Computed values

Na3SI (Pm-3m), started as Pm-3m; DFT (PBE); formation energy from the elements: -1.16 eV per atom
CeO (Fm-3m, no. 225), (111) biaxial strain, ε = -1%; DFT (PBEsol); V/N: 14.7 Å3/atom
Ru2GeSi (P21, no. 4); r2SCAN+rVV10; formation energy from the elements: -0.46 eV per atom
ZrHfC2 (P4/mmm, no. 123); PET-OMAD-S (machine-learned potential); formation energy from the elements: -0.97 eV per atom
Zn5SSe3Te (Imm2, no. 44); hybrid DFT (HSE06); theoretical bandgap: 2.19 eV
La3TiO6 (Pm); DFT (PBE); average distance from the Ti site to its 4 nearest neighbors: 1.965 Å
Ruddlesden-Popper Sr2HfO4, uniaxially strained by +2% along [100]; DFT (LDA); energy difference ΔE with respect to the unstrained lattice: 5.008 meV/atom; uniaxial stress (+ tensile, − compressive): 5.327 GPa
InAl3P2As2 (Pmm2, no. 25), uniaxially strained by +0.8% along [100]; HSE06@PBE; theoretical direct band gap: 2.065 eV
Ag2CeYSe4 (C2/m, no. 12); hybrid DFT (HSE06); net magnetization: 0.12 μB/atom
WZrS4, two-dimensional structure; DFT (PBE); electronic DOS in a window of about ±0.2 eV centered on the Fermi energy: 0.547 states/eV per atom
SnGeSiO6 (P2, no. 3); DFT (PBE); V/N: 17.7 Å3/atom
TiCrAlC (P-3m1, no. 164), P3m1 site ordering, fraction of unlike pairs = 17%; DFT (PBEsol); formation energy from the elements: -0.47 eV per atom
TiIn (P4/mmm, no. 123), uniaxially strained by -0.75% along [100]; DFT (PBEsol); V/N: 18.3 Å3/atom
HfWSi (F-43m, no. 216); MACE-MPA-0 (machine-learned potential); V/N: 19.5 Å3/atom
MgZn2O3 (Cm), Cm order with 39% unlike pairs; HSE06@PBE; theoretical bandgap: 3.29 eV [experiment: MgZn2O3 (alloy, P63mc): band gap = 3.99 eV (film, optical transmission)]
BiMn2SbO6 (R3, no. 146), (0001) biaxial strain, ε = +1.5%; DFT (PBEsol) (remark: doubtful); energy difference ΔE with respect to the unstrained lattice: 4.410 meV/atom
Sr2BiTaO6 (Amm2, no. 38); DFT (PBEsol); V/N: 16.4 Å3/atom
CoCu (P-6m2, no. 187), (10-10) biaxial strain, ε = -0.8%; DFT (PBE); V/N: 11.4 Å3/atom
Ge5Si9 (C2, no. 5), (001) biaxial strain, ε = +1.6%; DFT (PBE); lattice parameter a: 12.66 Å; b-axis length: 5.661 Å; lattice constant c: 8.728 Å; crystallographic density D_x: 3.302 g/cm3; average distance from each atom to its closest neighbor: 2.411 Å; smallest first-neighbour distance of silicon: 2.385 Å
Sn3Ge3Si4 (Imm2, no. 44), (001) biaxial strain, ε = +0.75%; DFT (PBE); V/N: 25.9 Å3/atom
wurtzite AlAs; DFT (PBEsol); elastic constant C33: 147.3 GPa; elastic constant C44: 31.09 GPa; polycrystalline Poisson's ratio ν (Hill average): 0.275; H_V (empirical estimate): 5.768 GPa; longitudinal wave velocity of the polycrystalline aggregate: 5.775 km s⁻¹; speed of sound (shear waves, polycrystal): 3.215 km s⁻¹ [experiment: AlAs (F-43m): longitudinal speed of sound = 5.7 km/s (approximate, derived from GaAs/AlAs superlattice line frequencies with elastic model, along growth axis, Raman folded acoustic phonons); AlAs (zincblende, F-43m): Poisson's ratio = 0.26, Vickers hardness = 5 GPa]
Mg3PSb (P3m1), at 2 GPa; DFT (PBEsol); ΔV/V: -3.514 %
ZrCo6Ge3Si3 (P-6m2, no. 187), (0001) biaxial strain, ε = +2.4%; SevenNet-0 (machine-learned potential); energy difference ΔE with respect to the unstrained lattice: 12.77 meV/atom; ⟨σ_∥⟩ (tension positive): 6.293 GPa
RhCo2Ni (Pmm2, no. 25); revPBE (remark: doubtful: it includes the strain energy of another functional's geometry); formation energy from the elements: 0.02 eV per atom
InGaN2 (P3m1), +1.5% uniaxial strain along [1-100], other dimensions held; HSE06@PBE; theoretical direct band gap: 1.261 eV [experiment: In0.5Ga0.5N (alloy, wurtzite, P63mc): band gap = 1.75 eV (film, 295 K, optical absorption)]
HfTiGe2 (Cmmm, no. 65), (100) biaxial strain, ε = +1.5%; PW91; electronic DOS in a window of about ±0.2 eV centered on the Fermi energy: 0.459 states/eV per atom
InGaTe2, two-dimensional structure; DFT (r2SCAN); hole effective mass m_h* harmonically averaged over directions: 2.637 mₑ
Ti2NbCN2 (Amm2, no. 38); PET-OMAD-S (machine-learned potential); bulk modulus B_0: 256 GPa
SrCaZr2O6 (P4/mmm, no. 123); rigid-ion Morse (force field); V/N: 14.2 Å3/atom
L12 LaPd3; DFT (PBEsol); V/N: 17.9 Å3/atom [experiment: volume = 18.85 Å³/atom (diffraction)]
MgCdZn2O4 (P3m1); DFT (PBE); effective mass of electrons: 0.18 mₑ
Cu5NiSn2 (Amm2, no. 38); DFT (PBE); electronic density of states at the Fermi level N(E_F): 0.387 states/eV per atom